PET-OMat-S (machine-learned potential) gives RuPdSi₄ (space group R3̄m, rhombohedral) a c44 of 20.56 GPa, a polycrystalline Poisson's ratio ν (Hill average) of 0.443, a longitudinal wave velocity of the polycrystalline aggregate of 5.477 km/s, a polycrystalline transverse sound velocity of 1.752 km/s and a Debye temperature ΘD from the average sound velocity of 237.4 K.

PBE gives the (11-20) surface of FeCoNi (space group P3m1) (6.1 Å film) (remark: doubtful: it includes the strain energy of another functional's geometry) a surface energy γ of 2.2 J/m².

r2SCAN predicts that the CaIn₂ (112̄0) surface (space group P6₃/mmc, hexagonal) (9.7 Å thick) has a work function φ of 4.1 eV.

PBEsol predicts that the Pd₂Ni₃ (0 0 1) surface (space group C2/m, monoclinic) (10.9 Å thick) has a magnetic moment per atom of 0.6 μB/atom.

WC gives the L21 Ru₂TiSn (1 1 0) surface (8.8 Å thick) a calculated bandgap energy of 0.0 eV.

MS2 predicts that a nanosheet of BiSbSe₃ (space group R3m, rhombohedral) (layer number N = 1) (remark: doubtful: it includes the strain energy of another functional's geometry) has a formation energy from the elements of -0.3 eV per atom.

PBE predicts that the WGeSi (1 1 0) surface (space group P4/mmm, tetragonal) (9.2 Å thick) (remark: doubtful: it includes the strain energy of another functional's geometry) has a surface energy γ of 1.9 J/m².

PET-OMat-S (machine-learned potential) predicts that the neutral point defect Bᵢ in half-Heusler MgCuSn (24-atom simulation cell, with respect to the elemental phases) has a formation enthalpy of 2.7 eV.

vdW-DF-C09 predicts that Li4SrPb3N4 (space group I-42m) has an average DOS within approximately ±0.4 eV of the Fermi level of 0.251 states/eV per atom.

PBE gives the TiTaSi₄ (1 1 0) surface (space group F222, orthorhombic) (4.2 Å thick) a mean NN distance of 2.514 Å, an extent of the slab's atomic coordinates along the surface normal of 2.353 Å and a separation of the closest pair of atoms of 2.470 Å.

r2SCAN predicts that CdZnSe₂ (space group R3m, rhombohedral) has a calculated widest band gap in the vicinity of the Fermi level of 1.185 eV and a calculated E_LUMO − E_HOMO of 1.185 eV. In the lab, CdZnSe2 (alloy, F-43m) shows a band gap of 2.1 eV (experimental value quoted from Adachi's 2009 compilation).

LDA gives Ti₄CN (space group I4̄m2, tetragonal) an average volume per atom of 12 Å³/atom.

PBEsol gives the (111) surface of Ru (space group Fm-3m) (8.8 Å film) (remark: doubtful: it includes the strain energy of another functional's geometry) a surface energy γ of 2.8 J/m².

rev-vdW-DF2 predicts that the gamma-CuTi-type ZrAg (1 1 0) surface (9.7 Å thick) has a work function φ of 4.4 eV.

PBE predicts that the SnS (0 1 0) surface (space group Pnma, orthorhombic) (4.0 Å thick) has a conduction band minimum below the vacuum level of 3.8 eV. In experiments on SnS (Pnma), the electron affinity is 3.65 eV (single crystal, 300 K, XPS and IPES).

r2SCAN+D3(BJ) gives a nanosheet of CuSnO₂ (space group P4mm, tetragonal) (layer number N = 1) an average DOS within approximately ±0.2 eV of the Fermi level of 0.217 states/eV per atom.

RPBE predicts that the AuCuSn₂ (101̄0) surface (space group P3̄m1, trigonal) (14.7 Å thick) has a work function φ of 3.9 eV.

PBE predicts that the (0001) surface of D019 WCo3 (space group P63/mmc) (8.1 Å film) (remark: doubtful: it includes the strain energy of another functional's geometry) has a surface energy γ of 3.0 J/m².

PBEsol predicts that the neutral point defect V_Ge (site 2 of 3) in Ge₃Si (space group P6̄m2, hexagonal) (32-atom host supercell, Ge-rich regime) has a formation enthalpy of 2.1 eV.

PBEsol predicts that the (11-20) surface of In2PSb (space group P3m1) (8.7 Å film) has a conduction band minimum below the vacuum level of 3.9 eV.

PBEsol predicts that the neutral point defect Ge_Si (site 1 of 5) in Ge₃Si₅ (space group Cm, monoclinic) (periodic cell with 32 atoms) has a mean outward NN displacement Δr around the defect of 0.040 Å and a maximum change in position of a host atom of 0.040 Å.

r2SCAN gives Mg3ZnSe4 (space group R-3m) a calculated widest band gap in the vicinity of the Fermi level of 1.424 eV and a calculated E_LUMO − E_HOMO of 1.424 eV.

RPBE predicts that the neutral point defect V_O (4-fold site) in A-La₂O₃ (30-atom host supercell, O-rich regime) (remark: doubtful: it includes the strain energy of another functional's geometry) has a formation enthalpy of 6.4 eV.

PBE gives the NbFe₆Ge₆ (101̄1) surface (space group P6/mmm, hexagonal) (7.7 Å thick) a mean NN distance of 2.472 Å, an extent of the slab's atomic coordinates along the surface normal of 6.464 Å and a separation of the closest pair of atoms of 2.365 Å.

PBEsol gives the Zn₃STe₂ (112̄0) surface (space group P3m1, trigonal) (4.1 Å thick) a calculated minimum direct band gap of 2.569 eV.

r2SCAN gives a (010) film of Ga (about 12 Å thick, with Hg for the outermost Ga) a work function φ of 4.5 eV.

PBEsol predicts that a vanadium-on-Sn substitution (site 1 of 2) in Sn₃GeO₈ (space group C2/m, monoclinic) (substitution level 1/12) (remark: doubtful) has a calculated widest band gap in the vicinity of the Fermi level of 1.060 eV.

rev-vdW-DF2 gives a nanosheet of Hf₃S₂Se₂Te₂ (space group C2/m, monoclinic) (layer number N = 1) a conduction band minimum below the vacuum level of 5.0 eV.

PBE gives the (001) surface of rock-salt ScSb (space group Fm-3m) (5.9 Å film) (remark: doubtful) an average DOS within approximately ±0.2 eV of the Fermi level of 0.147 states/eV per atom.

r2SCAN gives the FeCo₃ (1 1 1) surface (space group Pm3̄m, cubic) (6.0 Å thick) an average DOS within approximately ±0.2 eV of the Fermi level of 0.961 states/eV per atom, a spin polarisation of the electronic states near the Fermi level of -76.34 % and a maximum atom-resolved spin moment of 3.015 μ_B.

PBE predicts that Na₂CdPb (space group F4̄3m, cubic) has an average volume per atom of 26 Å³/atom. In the lab, it shows a volume of 25.22 Å³/atom (diffraction).

LDA predicts that the SnGe₄STe₄ (0 1 0) surface (space group Cm, monoclinic) (6.3 Å thick) (remark: doubtful: it includes the strain energy of another functional's geometry) has a surface energy γ of 0.5 J/m².